First-principles data

Crystal  Symmetry  Theory  Remark  Highest zone-center phonon frequency [cm-1]  experiment
BaThF6  P-6m2  r²SCAN  without LO-TO splitting  497  -
orthorhombic lutetium molybdate  -  r²SCAN  without LO-TO splitting  996  -
CsIO2F2  #63  r2SCAN+rVV10  without LO-TO splitting  853  -
NbO3CN  #7  r²SCAN  without LO-TO splitting  2278  -
barite-type barium tetrafluoroberyllate  -  r²SCAN  without LO-TO splitting  941  -
zinc tetracyanoplatinate  #119  r²SCAN  without LO-TO splitting  2281  -
monazite lanthanum phosphate  -  r²SCAN  without LO-TO splitting  1085  highest zone-centre phonon 1092 cm⁻¹ (powder, 295 K, infrared absorption)
Ti17O24S10  #5  r²SCAN  without LO-TO splitting  1027  -
Pb2KSbTe4  #12  r2SCAN+rVV10  without LO-TO splitting  147  -
AlNaSi2O6  #96  r²SCAN  without LO-TO splitting  1152  -
ScAgTe2  #166  r2SCAN+rVV10  without LO-TO splitting  226  -
Rb2GaF7  P4/mmm  HSE  without LO-TO splitting  635  -